PtCr2O8 in C2/m, #12
functional: r2SCAN+rVV10
remark: without LO-TO splitting
top optical phonon: 1079 cm⁻¹

Na2TiCl4 in Pbam, #55
functional: r2SCAN+U
remark: without LO-TO splitting
top optical phonon: 289 cm⁻¹

NaZn(CO3)(OH) in Pc, #7
functional: DFT (r2SCAN)
remark: without LO-TO splitting
top optical phonon: 3388 cm⁻¹

Na(H3PO4)(HSO4) in P21, #4
functional: r2SCAN+rVV10
remark: without LO-TO splitting
top optical phonon: 3151 cm⁻¹

Ca3Mn2O6 in I4/mmm, #139
functional: r2SCAN+U
remark: has imaginary modes; without LO-TO splitting
top optical phonon: 644 cm⁻¹

Ba2La2ZnW2O12 in R-3, #148
functional: DFT (r2SCAN)
remark: without LO-TO splitting
top optical phonon: 837 cm⁻¹

MgZn3Te4 in I-42m, #121
functional: r2SCAN+rVV10
remark: without LO-TO splitting
top optical phonon: 265 cm⁻¹

NaS2 in I-42d, #122
functional: DFT (r2SCAN)
remark: without LO-TO splitting
top optical phonon: 473 cm⁻¹
experiment: highest zone-centre phonon 482 cm⁻¹ (powder, Raman)

CaRhO3 in Cmcm
functional: DFT (r2SCAN)
remark: without LO-TO splitting
top optical phonon: 606 cm⁻¹

alpha-PbF2 in Pnma, #62
functional: DFT (r2SCAN)
remark: without LO-TO splitting
top optical phonon: 357 cm⁻¹
experiment: PbF2 (Fm-3m): highest zone-centre phonon 257 cm⁻¹ (300 K, Raman scattering)

EuIrGe2 in Cmcm, #63
functional: DFT (r2SCAN)
remark: without LO-TO splitting
top optical phonon: 254 cm⁻¹

Ag7SiF12 in R-3, #148
functional: DFT (r2SCAN)
remark: has imaginary modes; without LO-TO splitting
top optical phonon: 708 cm⁻¹

cubic pyrochlore Cd2Nb2O7
functional: DFT (r2SCAN)
remark: has imaginary modes; without LO-TO splitting
top optical phonon: 889 cm⁻¹

MgCdSi2P4 in I-4, #82
functional: DFT (r2SCAN)
remark: without LO-TO splitting
top optical phonon: 480 cm⁻¹

orthorhombic La2Ti2O7 in Cmc21, #36
functional: DFT (r2SCAN)
remark: without LO-TO splitting
top optical phonon: 817 cm⁻¹

LaFe3(BO3)4 in R32, #155
functional: r2SCAN+U
remark: without LO-TO splitting
top optical phonon: 1307 cm⁻¹